- tetragonal Y2TaVO8 (I-4m2): OFR2 mean electron mass 1.55 m_e
- orthorhombic AlO (Imm2): HSE06 calculated smallest direct gap 3.317 eV
- c-BAs, +3.6% shear strain between [110] and [001]: GFN1-xTB (tight binding) calculated smallest direct gap 2.920 eV; vs expt.: unstrained BAs (F-43m): smallest direct gap = 4.12 eV (298 K, ellipsometry)
- tetragonal ZnGeP2 (P-4m2), +3% biaxial strain in the (001) plane: PET-MAD-S 1.6 (machine-learned potential) volume 20.6 Å³/atom; vs expt.: unstrained ZnGeP2 (I-42d): volume = 20.05 Å³/atom (diffraction)
- tetragonal W2V2Ge3Si5 (P4mm): r²SCAN energy of formation -0.19 eV/atom
- trigonal Ge5Si2C (P3m1), +1.5% uniaxial strain along [11-20]: GFN1-xTB (tight binding) volume 21.0 Å³/atom
- tetragonal NaAg4Cl5 (I4/mmm), +1.5% uniaxial strain along [001]: HSE06 mean transverse strain -0.530 %
- orthorhombic TiPd martensite, +1.12% shear strain between [001] and [100]: HSE06 calculated band gap 0.00 eV
- HfTi2MoN4 (P3m1): MACE-MPA-0 (machine-learned potential) elastic constant C44 130.3 GPa, Poisson's ratio (Hill average) 0.261, longitudinal speed of sound in a polycrystal 7.420 km/s, transverse speed of sound in a polycrystal 4.219 km/s, elastic Debye temperature 642.9 K
- orthorhombic Pt2Cu3Ag3 (Fmmm): EAM (force field) volume 14.3 Å³/atom
- monoclinic Pb4Zn2Se3Te3 (Cm): PBEsol mean distance from the Zn site to its 6 nearest neighbours 2.964 Å
- inverse spinel MgGa2O4 (Imma): HSE06 calculated band gap 4.57 eV
- ScIrGa2 (Cmcm): optB88-vdW (remark: doubtful: it includes the strain energy of another functional's geometry) energy of formation -0.73 eV/atom
- rhombohedral Be2Cd2ZnTe5 (R3m): PBEsol hole mass (harmonic mean over directions) 0.271 m_e
- trigonal InGeAlTe3 (P3m1): PBEsol phonon-limited resistivity at 300 K 67.2 μΩ cm
- monoclinic MgV2O6 (C2/m): r²SCAN (remark: doubtful: this method may have relaxed the cell to another structure than the given one) lattice constant a 9.749 Å, lattice constant b 3.447 Å, lattice constant c 7.014 Å, density 3.163 g/cm³, mean distance to the nearest neighbour 1.732 Å, β of the conventional cell 98.13 °; vs expt.: a = 9.279, b = 3.502, c = 6.731 Å (powder, X-ray diffraction, on the paper's own axes)
- Mg2HgO3 (I4/mmm): HSE06 (remark: doubtful) calculated band gap 0.30 eV
- Ti3Cu (Fm-3m): HSE06 bulk modulus 112 GPa
- tetragonal V2In (I4/mmm), -3% biaxial strain in the (001) plane, other dimensions held: N12 lowest optical phonon at the zone centre (negative if imaginary) 168.5 cm⁻¹
- CsCl-type TiRu: PBEsol (remark: without LO-TO splitting) top optical phonon 231 cm-1
- monoclinic Pd8SnGe (C2/m): WC volume 16.6 Å³/atom
- cubic SrLaCdIn (F-43m): LDA (VWN) density of states within about 0.2 eV of the Fermi level 0.698 states/eV per atom, mean Fermi velocity 3.397 10⁵ m/s
- Sc2InN (R-3m): PBEsol elastic Debye temperature 463.0 K
- rhombohedral NaRuF6 (R-3), -1% biaxial strain in the (0001) plane: r2SCAN+rVV10 net moment 0.38 μB/atom
- hexagonal Mg4IrAgGe2 (P-6m2): PBEsol elastic constant C33 140.7 GPa, elastic constant C44 40.90 GPa, Poisson's ratio (Hill average) 0.265, longitudinal speed of sound in a polycrystal 4.867 km/s, transverse speed of sound in a polycrystal 2.751 km/s, elastic Debye temperature 347.7 K
- rhombohedral InAl4NAs4 (R3m): r²SCAN density 4.198 g/cm³, mean distance to the nearest neighbour 2.306 Å, lattice constant a 3.925 Å, lattice constant c 47.72 Å, mean distance from the Al site to its first shell of neighbours 2.387 Å
- Zr2CoAl8 (P4/mmm): PBEsol energy of formation -0.50 eV/atom
- tetragonal Au2AgZn (P4/mmm), at 16 GPa: r²SCAN volume 15.0 Å³/atom
- triclinic BeCu2SnSe3S (P1): SevenNet-0 (machine-learned potential) shear modulus (Hill average) 20.69 GPa, Young's modulus (Hill average) 55.98 GPa, highest zone-centre vibration of the computed cell 496.9 cm⁻¹, energy of mixing from BeCu2SnSe4 and BeCu2SnS4 in the I-4 structure 4.857 meV/atom, Poisson's ratio (Hill average) 0.353, longitudinal speed of sound in a polycrystal 4.210 km/s
- rhombohedral Co2PdSn4 (R-3m): HSE03 volume 18.6 Å³/atom
- cubic ZrTe (Fm-3m): RPA@r2SCAN energy relative to the P-6m2 structure 409.9 meV/atom
- trigonal Ti2SSe2Te (P3m1): r2SCAN+rVV10+SOC density of states within about 0.2 eV of the Fermi level 0.322 states/eV per atom